DFT results

Ta5VRhNi [P1, no. 1], P1 ordering, 58% unlike pairs by HSE06 hybrid DFT -> calculated energy band gap 0.00 eV
CaPbSn2O6 [Fm-3m, no. 225] by mBJ -> calculated energy band gap 3.04 eV
La3Pd2Ge4 [C2/m, no. 12] by DFT (PBEsol) -> calculated energy band gap 0.00 eV
Li5Al2 [C2/c] by AM05 -> calculated energy band gap 0.00 eV
stannite Cu2CdSnTe4 by HSEsol -> calculated energy band gap 0.58 eV
C24H28N2O4 [C2/c, no. 15], at p = 3 GPa by SCC-DFTB+LJ (tight binding) -> calculated energy band gap 1.90 eV
Ga2Se2Te [I41md, no. 109], under biaxial strain of -0.5% in the (100) plane by DD-PBE0 -> calculated energy band gap 2.60 eV
Y4SnBiS2 [P2/m] by LDA (VWN) -> calculated energy band gap 0.00 eV
Ag2VPO6 [C2/m], +2% biaxial strain in the (100) plane by HSE06 hybrid DFT -> calculated energy band gap 3.40 eV
Ru4IrCo [P3m1, no. 156] by DFT (PBEsol) -> calculated energy band gap 0.00 eV
AuGe4 [Ccce, no. 68] by DFT-LDA -> calculated energy band gap 0.00 eV
TaVMoGa4 [I-4m2, no. 119] by DFT-LDA -> calculated energy band gap 0.00 eV
KLuS2 [P63/mmc] by HSE06 hybrid DFT -> calculated energy band gap 3.39 eV; vs measured: KLuS2 (R-3m): optical gap = 4.03 eV (at room temperature, by photoluminescence excitation, on Eu-doped single-crystalline platelets)
FeGaO3 [P63/mmc], spins up-up-down-down by HSE06 hybrid DFT -> calculated energy band gap 3.16 eV; vs measured: FeGaO3 (Pna21): band gap = 2.7 eV (approximate value, photocatalyst sample)
wurtzite ZnTe, +2% axial strain in the [11-20] direction by LDA (VWN) -> calculated energy band gap 0.87 eV; vs measured: ZnTe (P63mc): band gap = 2.3 eV (nanostructure, micro-photoluminescence of single nanowires at room temperature)
Zn2In2GaGe [P1, no. 1] by DFT (PBEsol) -> calculated energy band gap 0.00 eV